Crystal  Symmetry  Case  Method  Remark  Result  experiment
BAlN2  Pmn21  (010) surface, 15.1 Å film  DFT (r2SCAN)  doubtful: the gap is so narrow that the bands may be crossed or inverted  computed lowest direct bandgap 0.305 eV  -
Nb2CN  P4/mmm  -  DFT (PBE)  -  volume 11.1 Å^3/atom  -
Cd2ZnS2Se  Imm2  -  DFT (PBEsol)  -  unit cell dimension a 4.069 angstrom; unit-cell edge length b 12.16 angstrom; c-axis lattice parameter 5.795 angstrom; mass per unit volume 5.020 g/cm³; mean nearest-neighbor separation 2.410 angstrom; shortest nearest-neighbor distance 2.318 angstrom  -
Ga2PSb  P3m1  (11-20) facet, 8.1 Å film  DFT (PBEsol)  -  computed band gap Eg 1.02 eV  -
In5Al3P4As4  P1  Sn dopant on an In site (Sn_In) (site 2 of 5), 1 in 10  PET-OMat-S (machine-learned potential)  -  substitution energy 0.48 eV  -
Co2Os  C2/c  -  revPBE  -  DOS near EF (about ±0.4 eV) 1.219 states/eV per atom  -
Ta2MoCo9  R-3m  (0001) facet, 18.4 Å film  DFT (r2SCAN)  -  workfunction 5.03 eV  -
CrSiTe3  R-3  sheet, 1 layer  DFT (LDA)  -  ionization potential 5.19 eV  -
Y2ScIn3N6  Pm  -  PET-MAD-S 1.6 (machine-learned potential)  -  modulus of rigidity (Hill average) 59.82 GPa; isotropic Young's modulus in the Voigt–Reuss–Hill (VRH) scheme 157.1 GPa; highest phonon frequency at q = 0 for the cell used in the calculation 573.5 cm⁻¹; energy of mixing ΔE_mix (reference states: YSc2N3 and YIn2N3, both in space group Cmcm) 2.105 meV per atom  -
TaW3  Fm-3m  -  DFT (PBEsol)  -  DOS near EF (about ±0.4 eV) 0.400 states/eV per atom  -
ZnTe (zinc telluride)  F-43m  B at the Zn position, on 1 of 16 sublattice sites  DFT (PBE)  -  unit cell dimension a 6.143 angstrom; average bond length at the dopant site (4 nearest neighbors) 2.405 angstrom; relative change in volume per atom -1.727 %  -
lithium iodide  P6_3mc  neutral Li self-interstitial (Li_i), under -1.2% of biaxial strain in the (0001) plane, 36-atom cell  hybrid DFT (HSE06)  -  computed largest eigenvalue gap in the neighborhood of the Fermi level 3.719 eV; computed ε(lowest unoccupied) − ε(highest occupied) 1.429 eV; total spin moment ms of the cell 1 μ_B; maximum spin magnetic moment on a single atom 0.085 μ_B  LiI (P63mc): optical gap 6.12 eV (film, exciton spectrum)
wurtzite cadmium(II) telluride  -  (10-10) facet, 7.9 Å film  DFT (r2SCAN)  -  computed lowest direct bandgap 1.798 eV  CdTe (P63mc): band gap 1.47 eV (film, UV-Vis absorption)
Nb2Cr2CN  P2_1/m  (010) facet, 4.6 Å film  DFT (PBEsol)  doubtful  workfunction 4.06 eV  -
YGaAl2N4  C2/m  -  PET-OMat-S (machine-learned potential)  -  formation enthalpy -0.95 eV/atom  -
SnGe7  Amm2  Sb dopant on a Sn site (Sb_Sn), 1 in 4  MACE-MPA-0 (machine-learned potential)  -  substitution energy 0.28 eV  -